{"compound": "LaCuAl3", "space_group": "No. 42", "method": "GGA-PBEsol", "mean density of states in a window of roughly ±0.4 eV centred on EF [states/eV per atom]": 0.307, "ω_max(Γ) of the simulation cell [1/cm]": 341.5}
{"compound": "PdNiAuIn", "space_group": "No. 47", "method": "WC", "remark": "doubtful", "average Fermi velocity [10⁵ m/s]": 3.934}
{"compound": "CaPtN", "space_group": "No. 131", "method": "SevenNet-l3i5 (machine-learned potential)", "heat of formation [eV/atom]": -0.8}
{"compound": "BaPdGe3", "space_group": "No. 107", "system": "-2% uniaxial strain along [110]", "method": "SevenNet-l3i5 (machine-learned potential)", "E(ε) − E(0) [meV per atom]": 1.207, "tension-positive uniaxial stress [GPa]": -0.871}
{"compound": "Ag2PbSe2O8", "space_group": "No. 166", "method": "r2SCAN-L", "atomic volume [Å^3/atom]": 14}
{"compound": "TiPt2Cu", "space_group": "No. 139", "method": "GGA-PBEsol", "frequency of the lowest Γ-point optical mode (negative values denote imaginary frequencies) [1/cm]": 114.0, "ρab (phonon-limited, 300 K) [μΩ cm]": 14.29, "e-ph resistivity at room temperature (I ∥ c) [μΩ cm]": 5.381, "electron-phonon coupling strength λ": 0.177, "electronic mean free path at room temperature [nm]": 13.23}
{"compound": "Bi4Se3", "space_group": "No. 166", "system": "on the lattice of Sb4Se3", "method": "vdW-DF-cx", "mean density of states in a window of roughly ±0.4 eV centred on EF [states/eV per atom]": 0.169}
{"compound": "LiNbIrTl", "space_group": "No. 216", "method": "GGA-PBEsol", "remark": "doubtful", "mean electronic dielectric constant ε∞": 25.84, "κl,avg (300 K) [W m⁻¹ K⁻¹]": 6.523, "isotropic average of the lattice thermal conductivity tensor at room temperature in the absence of isotopic disorder [W m⁻¹ K⁻¹]": 6.548, "directionally averaged long-wavelength refractive index": 5.083}
{"compound": "AgRhPt2Al4", "space_group": "No. 99", "method": "PET-OMat-S (machine-learned potential)", "incompressibility [GPa]": 146}
{"compound": "wurtzite aluminium nitride", "system": "-2% uniaxial strain along [0001]", "method": "r²SCAN", "E(ε) − E(0) [meV per atom]": 4.526, "tension-positive uniaxial stress [GPa]": -6.598}
{"compound": "dilithium selenide", "space_group": "No. 43", "method": "HSE06", "atomic volume [Å^3/atom]": 17, "lab value": "Li2Se (Fm-3m): volume = 18.05 Å³/atom (diffraction)"}
{"compound": "Ti2RuZn", "space_group": "No. 123", "method": "r2SCAN+rVV10", "atomic volume [Å^3/atom]": 15}
{"compound": "HfFe2Sn", "space_group": "No. 225", "method": "LDA", "mean density of states in a window of roughly ±0.4 eV centred on EF [states/eV per atom]": 0.604}
{"compound": "Mg5S4Te", "space_group": "No. 119", "system": "+2% biaxial strain in the (001) plane, other dimensions held", "method": "r2SCAN+D3(BJ)-ATM", "frequency of the lowest Γ-point optical mode (negative values denote imaginary frequencies) [1/cm]": 57.43, "mean electronic dielectric constant ε∞": 4.076, "directionally averaged long-wavelength refractive index": 2.019, "Δn (ne − no)": -0.005}
{"compound": "V7Pt", "space_group": "Im-3m", "method": "MACE-MPA-0 (machine-learned potential)", "frequency of the lowest Γ-point optical mode (negative values denote imaginary frequencies) [1/cm]": 105.5}
{"compound": "KO3At", "space_group": "No. 161", "method": "r²SCAN", "atomic volume [Å^3/atom]": 17}
{"compound": "CrW2CN2", "space_group": "No. 5", "system": "at 5 GPa", "method": "PET-OMat-S (machine-learned potential)", "atomic volume [Å^3/atom]": 10}
{"compound": "Ag3Cu", "space_group": "No. 139", "method": "r²SCAN", "theoretical band gap [eV]": 0.0}
{"compound": "MgHg2ZnSe4", "space_group": "R3m", "system": "+2.4% uniaxial strain along [0001]", "method": "SevenNet-0 (machine-learned potential)", "frequency of the lowest Γ-point optical mode (negative values denote imaginary frequencies) [1/cm]": 22.42}
{"compound": "MgAl2GeN4", "space_group": "No. 121", "system": "+3% biaxial strain in the (100) plane, other dimensions held", "method": "MN15", "theoretical band gap [eV]": 5.9}
{"compound": "Sc3RbCu2O6", "space_group": "C2/m", "method": "rSCAN", "theoretical band gap [eV]": 2.7}
{"compound": "Ga4Al3NP6", "space_group": "No. 160", "method": "PET-MAD-S 1.6 (machine-learned potential)", "heat of formation [eV/atom]": -0.6}
{"compound": "Rb2LiYF6", "space_group": "No. 225", "method": "HSE06", "theoretical Eg^dir [eV]": 9.350}
{"compound": "Ge2STe3", "space_group": "No. 8", "method": "rVV10", "heat of formation [eV/atom]": 0.0}